{"formula": "hexagonal-diamond germanium (11-20) surface", "case": "H-passivated thin film, t = 8.1 Å", "xc": "HSE06", "calculated lowest direct bandgap [eV]": 2.260}
{"formula": "PtRh", "sg": "R-3m, #166", "case": "neutral Rh vacancy defect, cell size N_atoms = 32", "xc": "PBEsol", "mean outward relaxation of the nearest neighbours around the defect [Å]": -0.024, "largest displacement of a host atom [Å]": 0.061}
{"formula": "AlGa3As4", "sg": "P-4m2, #115", "case": "+1% biaxial strain in the (001) plane", "xc": "PBEsol", "remark": "doubtful", "c lattice constant [Å]": 11.15}
{"formula": "rutile HfO2", "sg": "P42/mnm", "experimental value": "HfO2 (P21/c): volume 11.53 Å³/atom (diffraction)", "xc": "SevenNet-l3i5 (machine-learned potential)", "atomic volume [A^3/atom]": 12.7}
{"formula": "B2NP (11-20) surface", "sg": "P3m1, #156", "case": "8.6 Å thick film", "xc": "revPBE", "electron affinity (EA) [eV]": 3.68}
{"formula": "Bi3SbS6", "sg": "Cm, #8", "xc": "PET-OMAD-S+D3(BJ) (machine-learned potential)", "atomic volume [A^3/atom]": 22.6}
{"formula": "Sn3CdO4", "sg": "Amm2, #38", "xc": "LDA", "average DOS within approximately ±0.2 eV of the Fermi level [states/eV per atom]": 0.087}
{"formula": "TaW3Si8", "sg": "P4/mmm", "case": "Nb substituting for W (site 2 of 2), 1 in 6", "xc": "PBEsol", "remark": "doubtful", "substitutional energy [eV]": -0.44}
{"formula": "AlGaSc2O6", "sg": "R3, #146", "case": "neutral Al vacancy defect, cell size N_atoms = 40", "xc": "r²SCAN", "mean outward relaxation of the nearest neighbours around the defect [Å]": 0.225, "largest displacement of a host atom [Å]": 0.340}
{"formula": "dicesium tin hexaiodide (Cs2SnI6)", "sg": "Fm-3m, #225", "experimental value": "a = 11.534 Å (10 K, time-of-flight neutron powder diffraction)", "xc": "PBEsol", "lattice parameter a [Å]": 11.56, "mass density [g/cm3]": 4.931, "average nearest-neighbour interatomic distance [Å]": 3.142, "minimum distance between any two atoms [Å]": 2.873}
{"formula": "NbTa5N3", "sg": "Cm, #8", "case": "neutral Nb antisite on the Ta site (site 3 of 3), cell size N_atoms = 27", "xc": "LAK", "average DOS within approximately ±0.4 eV of the Fermi level [states/eV per atom]": 0.335}
{"formula": "TiVO4", "sg": "Cmmm", "case": "neutral H interstitial, 24-atom cell", "xc": "PBEsol", "average DOS within approximately ±0.4 eV of the Fermi level [states/eV per atom]": 0.407, "spin polarization P close to the Fermi level [%]": 88.09, "M_tot per cell [Bohr magnetons]": 4.998, "maximum local spin moment [Bohr magnetons]": 1.116}